First-principles data

compound & space group & system & functional & remark & result & measured \\
\hline
rhombohedral ordered Ge0.7Si0.3 & No. 160 & P = 1 GPa & PBE0 & - & theoretical direct band gap 1.718 eV & - \\
yttrium chloride (YCl3) & - & freestanding sheet & r2SCAN meta-GGA & - & CBM depth below vacuum 3.1 eV & - \\
trigonal TaNbSSe3 & No. 156 & +3% (0001) biaxial strain, out-of-plane dimension fixed & r2SCAN meta-GGA & - & theoretical band-gap energy 0.0 eV & - \\
monoclinic ordered WSe1.5S0.5 & No. 8 & biaxially strained by -3% in the (100) plane & r²SCAN+rVV10 & - & average volume per atom 19 Å^3/atom & - \\
In2AlAsSb2 & P3m1 & +1.6% biaxial strain in the (0001) plane & DFT (PBEsol) & - & strain perpendicular to the (0001) plane -0.968 % & - \\
GeSb2Te4 & - & sheet & PET-OMat-S (machine-learned potential) & without LO-TO splitting & highest-frequency Γ mode without LO–TO splitting 169 cm⁻¹ & - \\
elpasolite cesium silver indium chloride & - & biaxially strained by +4.5% in the (001) plane & PW91 & - & theoretical band-gap energy 1.1 eV & - \\
tetragonal ZnIn2SiO6 & No. 87 & - & PW91 & - & theoretical direct band gap 1.108 eV & - \\
TiSiC2 & P63mc & - & MACE-MPA-0 (machine-learned potential) & - & bulk modulus K 167 GPa & - \\
ε-TiH2 & I4/mmm & +1.6% biaxial strain in the (001) plane, other dimensions held & rSCAN & - & D(E) averaged from about 0.2 eV below to about 0.2 eV above E_F 0.309 states/eV per atom; ⟨v_F⟩ 2.962 10⁵ m/s & - \\
NaLaZr2O6 & Fm-3m & - & HSE06 hybrid DFT & - & theoretical band-gap energy 4.4 eV & - \\
trigonal Cr2WMoN4 & No. 156 & - & DFT (PBE) & - & lattice parameter along the a axis 2.780 Å; lattice constant c 21.89 Å; volumetric mass density 9.966 g/cm3; mean nearest-neighbour (NN) spacing 2.086 Å; smallest first-neighbour distance of nitrogen 2.039 Å; longest center-to-vertex distance in the N coordination polyhedron 2.206 Å & - \\
tetragonal MnCuZnAl & No. 99 & P = 12 GPa & DFT (PBE) & - & D(E) averaged from about 0.2 eV below to about 0.2 eV above E_F 0.422 states/eV per atom; ⟨v_F⟩ 4.352 10⁵ m/s; spin polarisation of the electronic states near the Fermi level -27.34 %; maximum local spin moment 2.259 Bohr magnetons & - \\
Ge3As4 & P63/m & - & PET-MAD-S 1.6 (machine-learned potential) & - & formation enthalpy 0.2 eV atom⁻¹ & - \\
tetragonal cobalt fluoride (CoF2) & No. 136 & biaxially strained by -4.5% in the (001) plane & rSCAN & - & maximum local spin moment 2.566 Bohr magnetons & unstrained CoF2 (rutile, P42/mnm): ordered moment = 2.57 μB (powder, for Co, neutron diffraction) \\
tetragonal HfSnTe4 & No. 82 & biaxially strained by +1.2% in the (001) plane & CHGNet 0.3.0 (machine-learned potential) & - & average volume per atom 42 Å^3/atom & - \\